First-principles data

[RPBE] beta-gallium oxide(100) slab, film 12.1 angstroms in thickness: calculated band gap = 2.05 eV [observed: bulk Ga2O3 (β, C2/m): optical gap = 4.7 eV (single crystal, (100) face, UV transmission)]
[PBEsol+U] HfTiO4 [I-4m2]: calculated band gap = 2.58 eV [observed: HfTiO4 (orthorhombic, Pbcn): optical gap = 3.42 eV (film, annealed, indirect allowed transition, XPS Hf:Ti 0.38:0.62, optical absorption)]
[optB86b-vdW] Si4H, 2D slab: calculated band gap = 1.02 eV
[HSE06] tin monoxide (SnO) [Pnma]: calculated band gap = 2.25 eV [observed: SnO (P4/nmm): band gap = 0.7 eV]
[LDA] SbTiO3(11-20) slab [R3m], film 8.5 angstroms in thickness: calculated band gap = 0.00 eV
[HSE06@PBE] silica (SiO2) [C2221], (110) facet, film 4.4 angstroms in thickness: calculated band gap = 7.47 eV [observed: bulk SiO2 (phase not stated): band gap = 9.0 eV (300 K)]
[LDA] PdNiGe2 [Pmn21], (100) surface, 7.0 Å film: calculated band gap = 0.00 eV
[PBE] orthorhombic-I hafnium oxide: calculated band gap = 4.06 eV [observed: HfO2 (amorphous): band gap = 5.7 eV (electron energy loss spectroscopy)]
[PBE] Ga4AlSb5 [Imm2] (remark: doubtful: the gap is so narrow that the bands may be crossed or inverted): calculated band gap = 0.06 eV [observed: Al0.2Ga0.8Sb (alloy, F-43m): band gap = 0.94 eV (300 K, cast ingot, p-type 8.6e17 to 2.8e18 cm-3, optical)]
[PBEsol] gallium antimonide (GaSb), (110) facet, film 8.6 angstroms in thickness: calculated band gap = 0.49 eV [observed: bulk GaSb (cubic, F-43m): band gap = 0.72 eV (300 K)]
[LDA] Au2Ti(110) slab [I4/mmm], film 12.1 angstroms in thickness: calculated band gap = 0.00 eV
[rVV10] LiSbO2 [P4mm]: calculated band gap = 1.36 eV
[PBE] wurtzite InAs [P63mc], (10-10) surface, 14.9 Å film: calculated band gap = 0.41 eV [observed: InAs (wurtzite, P63mc): band gap = 0.48 eV (nanostructure, 10 K, polarized photocurrent spectroscopy)]
[HSE06] Sb, (0001) film, about 15 Å thick, with Bi for the outermost Sb (remark: doubtful: the step to a band edge, which was taken from another method's bands, may not hold here): calculated band gap = 0.00 eV
[PBE+D3(BJ)] AgPAsI [Pmm2]: calculated band gap = 0.00 eV
[PBE+D3] AlInO3 [Cc]: calculated band gap = 2.20 eV
[LDA] Sb2Se3 [Pnma]: calculated band gap = 0.75 eV [observed: band gap = 1.2 eV (orthorhombic, 0 K, approximate)]
[r2SCAN] CuAl(11-20) slab [P-6m2], film 13.8 angstroms in thickness: calculated band gap = 0.00 eV [observed: bulk CuAl (body-centered orthorhombic): band gap = 0 eV (metallic, no gap)]
[HSE06] MoWO6 [Amm2], 2D slab, 2-layer slab (remark: doubtful: so small a gap may close between the k-points): calculated band gap = 0.10 eV
[HSE06] In2Ga2AsSb3 [Amm2] (remark: doubtful: the step to a band edge, which was taken from another method's bands, may not hold here): calculated band gap = 0.00 eV
[LDA] brunogeierite (GeFe2O4): calculated band gap = 0.00 eV [observed: optical gap = 2.3 eV (spinel, single crystal, approximate, optical absorption edge)]
[PBE0@PBE] Al3BP4(010) slab [Cm], film 7.4 angstroms in thickness: calculated band gap = 3.03 eV
[PBE+D3(BJ)] MoPBr [P63mc], 2D slab, 2-layer slab: calculated band gap = 0.00 eV
[PBEsol] Ga8Se5Te3, 2D slab: calculated band gap = 1.63 eV